Simulation summary

## MgSnN<sub>2</sub> (magnesium tin nitride) (P3m1), at 4 GPa
HSE06 results
calculated minimum vertical band gap: 0.864 eV
experimental value: MgSnN2 (alloy, Fm-3m) at ambient pressure: band gap = 2.3 eV